AMSET without the carriers' screening of phonons (r2SCAN's bands fitted to HSE06's, with spin-orbit coupling) run on ZnAl2GeN4 in I-42m finished: AMSET electron drift mobility at T = 900 K = 43 cm² V⁻¹ s⁻¹, peak n-type thermoelectric power factor S²σ at 900 K from AMSET = 6.4 μW/(cm K²), n-type Seebeck coefficient S (10¹⁹ cm⁻³, 900 K, AMSET) = -262 uV/K, peak n-type ZT at 900 K with an assumed lattice thermal conductivity = 0.34, second-best-axis μn at 900 K computed with AMSET = 46 cm² V⁻¹ s⁻¹, 1/τ_POP (electrons, pure crystal, 900 K) = 125.4 per ps
r²SCAN run on ScAl2Ge2 in P-3m1 finished: formation energy from the elements = -0.38 eV per atom
r2SCAN, Reuss's bound at 300 K run on FeCo in Fd-3m finished: r2SCAN-calculated K_Reuss at 300 K = 190.7 GPa; vs experiment: FeCo (Pm-3m): bulk modulus 188 GPa (300 K)
r²SCAN run on La2PtGe in P2_1/m finished: λep⟨(ħω)²⟩ with the r²SCAN functional = 39 meV², α²F-weighted log-average phonon energy from r2SCAN = 10.1 meV
r2SCAN+rVV10 run on Hg2SiF5 in Cm finished: current spin polarisation (positive for majority spin) = 0.00 %, rms electron velocity at the Fermi level = 13.08 10⁵ m/s, lowest intraband plasma frequency over all polarization directions = 0.11 eV, ρλ product = 52.6 10⁻¹⁶ Ω m², resistivity times electron mean free path along the axis where the product is smallest = 17.6 10⁻¹⁶ Ω m², ωp (E ∥ a) = 6.03 eV
HSE06 with spin-orbit coupling, on the junction's k-mesh run on RbZn4P3 in P4/mmm finished: calculated band gap of the junction material with spin-orbit coupling = 0.94 eV
r²SCAN run on antifluorite magnesium germanide in Fm-3m, (1 1 1) slab finished: surface energy = 0.65 J/m²
Boltzmann equation in r2SCAN run on La3RhO6 in R-3 finished: off-diagonal fraction κOD/κL at 300 K (BTE, r2SCAN) = 6.67 %, anisotropy factor κ_lat(max)/κ_lat(min) at T = 300 K from the BTE with the r2SCAN meta-GGA = 1.47, minimum principal component of κph(300 K) from the BTE at the r²SCAN level = 4.22 W m-1 K-1, mean relative phonon linewidth at 300 K (BTE, r2SCAN) = 1.97 %, avg. lattice thermal conductivity (LTC) at 300 K with the r2SCAN meta-GGA = 5.53 W m-1 K-1